Computed values

| compound | symmetry | case | theory | remark | result | experiment |
|---|---|---|---|---|---|---|
| BiLa<sub>9</sub>P<sub>6</sub>S<sub>2</sub> | P-3m1, No. 164 | - | DFT (r2SCAN) | - | magnetic moment 0.00 Bohr magnetons per atom | - |
| CrLa<sub>2</sub>O<sub>6</sub> | C2/c, No. 15 | temperature: 600 | Boltzmann equation in the hybrid HSE06 | - | avg. phonon linewidth/frequency (600 K, BTE, HSE06) 11.17 % | - |
| (0 1 1) orthorhombic-II HfO<sub>2</sub> surface | - | - | DFT (r2SCAN) | - | specific surface energy 1.41 J/m^2 | - |
| (3 1 1) TiSr<sub>2</sub>GeO<sub>6</sub> surface | Fm-3m, No. 225 | alternative termination | DFT (r2SCAN) | - | specific surface energy 1.67 J/m^2 | - |
| Cu<sub>3</sub>Na<sub>3</sub>SeS<sub>2</sub> | Cmcm, No. 63 | - | r²SCAN+rVV10 | - | bulk modulus B<sub>0</sub> 28 GPa | - |
| Ag6Cd3Sb4Se9S3 | R3 | - | hybrid DFT (HSE06) | - | computed energy band gap 1.53 eV | - |
| HBO<sub>2</sub> | C2, No. 5 | - | DFT (r2SCAN) | without LO-TO splitting | highest phonon wavenumber at q = 0 (without LO–TO splitting) 3505 cm-1 | - |
| Cu10Mn3S8 | Cc | temperature: 300 | DFT (r2SCAN) | without scattering by spins | Tr(κ<sub>L</sub>)/3 of the isotopically pure material at room temperature (BTE, r2SCAN functional) 1.00 W/(m K) | - |
| SnTiF<sub>6</sub> | P1, No. 1 | - | DFT (r2SCAN) | - | low-frequency dielectric constant 28.4 | - |
| (1 0 0) bcc SF<sub>6</sub> surface | - | - | r²SCAN+rVV10 | - | specific surface energy 0.08 J/m^2 | - |
| Tm<sub>2</sub>O<sub>3</sub> | R-3c, No. 167 | - | hybrid DFT (HSE06) | 4f levels left out | computed smallest valence-to-conduction band separation at the same k-point 6.21 eV | Tm2O3 (Ia-3): band gap 5.4 eV |
| ZnZr<sub>3</sub> | Pm-3m, No. 221 | - | r²SCAN+rVV10 | - | magnetic moment 0.00 Bohr magnetons per atom | - |
| MgGeSe<sub>3</sub> | C2/m, No. 12 | - | DFT (r2SCAN) | - | formation energy per atom -0.68 eV/atom | - |
| MoTe | P6<sub>3</sub>/m, No. 176 | - | DFT (r2SCAN) | - | shear modulus 9 GPa; Young's modulus E 23 GPa | - |
| SrLu2H4O2 | P-3m1 | - | hybrid DFT (HSE06) | - | computed smallest valence-to-conduction band separation at the same k-point 3.85 eV | - |
| Cu<sub>2</sub>O<sub>3</sub> | Fdd2, No. 43 | temperature: 600, bands: hse06, doping: 21 | Boltzmann transport with scattering in proportion to the density of states (r²SCAN's bands fitted to HSE06's, with spin-orbit coupling) | - | n-type Seebeck coefficient S (n = 10²¹ cm⁻³, T = 600 K, τ⁻¹ ∝ DOS) -75 μV/K; thermoelectric power for 10²¹ holes/cm³ at 600 K assuming a relaxation time inversely proportional to the density of states 213 μV/K | - |
| BeFe<sub>2</sub>TiSi<sub>2</sub> | C2/m, No. 12 | - | DFT (r2SCAN) | - | largest local moment 1.73 μ_B; saturation magnetization 0.00 T; magnitude of the spin polarisation P at the Fermi energy 0.00 % | - |
| GaB<sub>4</sub>N<sub>5</sub> | I-4m2, No. 119 | - | DFT (r2SCAN) | - | computed smallest valence-to-conduction band separation at the same k-point 4.37 eV | - |
| PtNiS<sub>2</sub>Br<sub>2</sub> | R-3m, No. 166 | - | r²SCAN+rVV10 | - | Λ<sub>50</sub> at room temperature (phonon BTE, r2SCAN) 114.0 nm; τ<sub>4ph</sub>⁻¹/τ<sub>tot</sub>⁻¹ for heat-carrying modes (r2SCAN-BTE, T = 300 K) 8.7 % | - |
| CO<sub>2</sub> | R-3m, No. 166 | - | hybrid DFT (HSE06) | - | computed smallest valence-to-conduction band separation at the same k-point 9.10 eV | - |
| MgZn7Se8 | F-43m | - | hybrid DFT (HSE06) | - | formation energy per atom -0.94 eV/atom | - |
| Zn<sub>5</sub>Ru | Immm, No. 71 | element: Zn | r²SCAN, harmonic | - | lowest Γ-point optical phonon frequency (r2SCAN, negative if imaginary) 42 cm-1; highest Γ-point phonon frequency without LO-TO splitting (r2SCAN) 240 cm-1; ω<sub>min</sub> at cell-doubling q-points (r2SCAN, negative if imaginary) 34 cm-1; r2SCAN imaginary soft-mode frequency (most negative value, 0 if none) 0 cm-1; highest r2SCAN phonon frequency 260 cm-1; average phonon frequency ⟨ω⟩ calculated with r2SCAN 152 cm-1 | - |
| Na2TaN2 | R-3m | - | r²SCAN+rVV10 | - | bulk modulus B<sub>0</sub> 77 GPa | - |
| MoS<sub>2</sub> | P-6m2, No. 187 | - | r²SCAN+rVV10 | - | volume per atom 19.8 Å³/atom | MoS2 (R3m): volume 17.73 Å³/atom (diffraction) |
| LiAg2SbSeS3 | Pc | - | hybrid DFT (HSE06) | - | computed energy band gap 1.71 eV | - |
| AlAcO<sub>3</sub> | Pm-3m, No. 221 | temperature: 300, mass of: Ac, mass: 27.0 | Boltzmann equation in r²SCAN, with Ac's mass set to 27 | - | wave-like tunneling fraction of the lattice thermal conductivity at room temperature from the Boltzmann transport equation in r2SCAN with the mass of one element altered 2.00 %; r2SCAN BTE 4ph share of heat-carrying phonon scattering at room temperature with mass substitution on one element 8.0 %; mean free path Λ<sub>50</sub> at which the normalized cumulative κ<sub>lat</sub> reaches 0.5 (r²SCAN BTE, one element's mass modified, T = 300 K) 25.9 nm; lattice thermal conductivity along the a axis at room temperature from the Boltzmann transport equation in r2SCAN with the atomic mass of one element changed 26.23 W/(m K); κ<sub>L</sub> along b at room temperature (r2SCAN, phonon BTE, modified mass for one element) 26.23 W/(m K); r²SCAN Boltzmann transport lattice thermal conductivity κ<sub>lat</sub> along c at room temperature with an artificial mass for one element 26.23 W/(m K) | - |
| Ga<sub>2</sub>InZn | P4<sub>2</sub>/mnm, No. 136 | - | DFT (r2SCAN) | - | formation energy per atom 0.16 eV/atom | - |
| (0001) Mg<sub>6</sub>LiB<sub>2</sub> surface | P-6m2, No. 187 | - | DFT-PBEsol | - | specific surface energy 0.43 J/m^2 | - |
| Ir<sub>2</sub>Ba<sub>3</sub>O<sub>9</sub> | R-3c, No. 167 | - | hybrid DFT (HSE06) | - | computed smallest valence-to-conduction band separation at the same k-point 2.35 eV | - |
| IrPd6Ge | Fm-3m | - | DFT (r2SCAN) | - | magnetic moment 0.00 Bohr magnetons per atom | - |
| BiBaCs | P4/nmm, No. 129 | - | DFT (r2SCAN) | - | high-frequency dielectric constant ε<sub>∞</sub> (r2SCAN) 6.26 | - |
| InO(NO3) | R-3 | - | TASK | - | excess of the minimum direct energy gap over E<sub>g</sub> (DFT, TASK functional) 0.04 eV | - |